DFT results

In experiments on CaCN2 (R-3m), the volume is 14.54 Å³/atom (diffraction). Within r²SCAN, calcium cyanamide in P6$_{3}$/mmc, no. 194 is found to have a volume per atom of 14.6 Å^3/atom.
Measurements on CsPbCl3 (Pm-3m) find a volume of 35.22 Å³/atom (diffraction). Within SCAN, α-cesium lead chloride is found to have a volume per atom of 36.0 Å^3/atom.
Within GGA-PBEsol, Cd$_{2}$PbSeTe$_{2}$ in P3m1, no. 156 (at a pressure of 0.5 GPa) is found to have a volume per atom of 34.9 Å^3/atom.
Within r2SCAN+rVV10, CrSnInF$_{6}$ in P3, no. 143 (remark: doubtful) is found to have a volume per atom of 15.5 Å^3/atom.
Within r²SCAN, IrUGe$_{2}$ in Immm, no. 71 (remark: doubtful) is found to have a volume per atom of 19.3 Å^3/atom.
AuPt$_{2}$Sc in P4/mmm, no. 123 was studied in r²SCAN, where its volume per atom equals 16.4 Å^3/atom.
Within GFN1-xTB (tight binding), Al$_{4}$InPAs$_{4}$ in R3m, no. 160 is found to have a volume per atom of 22.5 Å^3/atom.
TaBaO$_{3}$ in P6$_{3}$/mmc, no. 194 was studied in SevenNet-l3i5 (machine-learned potential), where its volume per atom equals 14.6 Å^3/atom.
CoFeC in P2/m, no. 10 (parallel magnetic moments) was studied in GGA-PBEsol, where its volume per atom equals 8.9 Å^3/atom.
CuRh$_{8}$ in I4/mmm, no. 139 (at a pressure of 4 GPa) was studied in PET-MAD-S 1.6 (machine-learned potential), where its volume per atom equals 13.3 Å^3/atom.
As measured, InTe (Fm-3m) at ambient pressure has a volume of 29.22 Å³/atom (diffraction). Within PET-OMAD-S (machine-learned potential), CsCl-type indium monotelluride (at a pressure of 3 GPa) is found to have a volume per atom of 25.6 Å^3/atom.
LaFe3Ge2 in P63/mmc (no spin) was studied in vdW-DF2, where its volume per atom equals 17.6 Å^3/atom.
manganese dihydride in I4/mmm, no. 139 was studied in MS-B86bl (remark: not the ground state), where its volume per atom equals 6.5 Å^3/atom.
Rb3ReO4 in Imm2 (+2.4% uniaxial strain along [001]) was studied in MACE-MPA-0+D3(BJ) (machine-learned potential) (remark: doubtful: it relaxed to a cell whose proportions differ from the given one's by over 8%), where its volume per atom equals 22.5 Å^3/atom.
Within GGA-PBEsol, Co$_{4}$FeTi in F-43m, no. 216 is found to have a volume per atom of 11.4 Å^3/atom.
Within MACE-MPA-0 (machine-learned potential), CuNi$_{6}$Ge in P-6m2, no. 187 (uniaxial strain ∥ [1-100]: +2%) is found to have a volume per atom of 11.3 Å^3/atom.